Calculated properties

formula, symmetry, case, theory, computed smallest direct gap [eV], observed
YSc₄GaN₆, Cmmm, -0.8% (010) biaxial strain, DFT-r2SCAN, 0.730, -
MgZn₂O₃, P3̄m1, at 6 GPa, HSEsol, 3.614, "MgZn2O3 (alloy, P63mc): band gap = 3.99 eV (film, optical transmission)"
MgZnBr₄, -, "atomically thin sheet, in the MgCdBr₄ lattice", DFT-PBE, 3.830, -
rutile stannic oxide, -, -, GW (G₀W₀@PBE), 2.769, band gap = 3.6 eV (n-type)
cubic SrTiO3, Pm-3m, started as Pm-3m, GW (G₀W₀@LDA), 3.772, "smallest direct gap = 3.75 eV (perovskite, ellipsometry)"
ScInN₂, P4/mmm, +2.4% [110] uniaxial strain, GW (G₀W₀@PBE), 1.018, -
NaLaZr₂O₆, Imm2, -1% [010] uniaxial strain, DFT-PBEsol, 3.799, -
AgAl5S8, F-43m, at 3 GPa, PBE+D3(BJ), 1.570, -